First-principles data

When PbSnSTe (R3m) is calculated with SCAN, the calculated smallest direct gap is 0.207 eV.
When RbSbF6(11-20) surface (R-3) (7.7 Å film) is calculated with LDA, the calculated smallest direct gap is 5.138 eV.
When BiCuSeO(100) surface (P4/nmm) (7.7 Å film) is calculated with HSE06, the calculated smallest direct gap is 1.339 eV.
When chalcopyrite ZnSnP2 (I-42d) is calculated with HSE06@PBE, the calculated smallest direct gap is 1.674 eV. When ZnSnP2 (I-42d) is measured, the band gap is 1.45 eV (298 K).
We ran HSE06@PBE on a slab model of the (11-20) surface of MgCdS2 (about 8 Å thick ({110} on the underlying cubic axes)) and found that its calculated smallest direct gap is 3.396 eV.
We ran r2SCAN on the (11-20) surface of SnSi3 (R3m) (6.1 Å film, hydrogen-capped) and found that its calculated smallest direct gap is 1.672 eV.
When orthorhombic MgSiN2(010) surface (16.2 Å film) is calculated with HSE06@PBE, the calculated smallest direct gap is 4.583 eV. Experiment gives MgSiN2 (Pna21) a smallest direct gap of 6.35 eV (film, optical transmittance).
We ran PBEsol on the (11-20) surface of Cu2InAlO4 (R-3m) (6.1 Å film) and found that its calculated smallest direct gap is 0.369 eV.
When BaSrZn2O2S2(010) surface (Amm2) (9.6 Å film) is calculated with PBEsol, the calculated smallest direct gap is 1.971 eV.
We ran HSE03 on cubic ScN(001) surface (11.3 Å film) and found that its calculated smallest direct gap is 0.841 eV. Experimentally, bulk ScN (rock-salt, Fm-3m) has a smallest direct gap of 2.1 eV.
We ran HSE06@PBE on the (010) surface of GeSiN2O (Cc) (8.5 Å film) and found that its calculated smallest direct gap is 3.631 eV.
We ran LDA on MgTiO3(001) surface (C2/m) (17.8 Å film) and found that its calculated smallest direct gap is 2.045 eV. In experiments on bulk MgTiO3 (R-3), the band gap is 3.7 eV (298 K).
We ran HSE06@PBE on a free-standing 2D crystal of Ge2SSe (P2_1/m) (2 layers) and found that its calculated smallest direct gap is 1.770 eV. In experiments on bulk Ge2SSe (alloy, Pnma), the smallest direct gap is 1.38 eV (polarised absorption and photoreflectance).
We ran GLLB-SC on CdZn2S2Se (Imm2) and found that its calculated smallest direct gap is 2.425 eV.
We ran LDA on the (11-20) surface of In4AlP3As2 (R3m) (4.1 Å film) and found that its calculated smallest direct gap is 1.863 eV.
We ran HSE06+D3(BJ) on theta-Al2O3 (C2/m) and found that its calculated smallest direct gap is 6.456 eV. When Al2O3 (hR10, R-3c) is measured, the band gap is 8.7 eV (ceramic, >99% purity).
When InGaP2(11-20) surface (P3m1) (6.1 Å film) is calculated with HSE06@PBE, the calculated smallest direct gap is 2.104 eV. In the lab, bulk InGaP2 (alloy, F-43m) shows a band gap of 1.9 eV (295 K).
When CdHgZn3S5 (R3m) is calculated with PBEsol, the calculated smallest direct gap is 0.758 eV.
When high-temperature clinoenstatite (MgSiO3) is calculated with HSE06@PBE, the calculated smallest direct gap is 6.761 eV. In experiments on MgSiO3 (enstatite, Pbca), the band gap is 8.8 eV (300 K, normal-incidence specular reflectance).
We ran HSE06@PBE on the (11-20) surface of CdZnSe2 (R3m) (6.2 Å film) and found that its calculated smallest direct gap is 2.551 eV. In the lab, bulk CdZnSe2 (alloy, F-43m) shows a band gap of 2.1 eV (experimental value quoted from Adachi's 2009 compilation).
We ran rSCAN on Al5P2As3 (R3m) and found that its calculated smallest direct gap is 2.524 eV.
When a free-standing 2D crystal of Sn2SSe (Amm2) (3 layers) is calculated with LDA (remark: doubtful), the calculated smallest direct gap is 0.653 eV.
When a slab model of the (11-20) surface of CdS (about 8 Å thick) is calculated with PBE, the calculated smallest direct gap is 1.846 eV.
We ran PBE0@PBE on HfSnS4(110) surface (I4_1/a) (6.6 Å film) and found that its calculated smallest direct gap is 1.483 eV.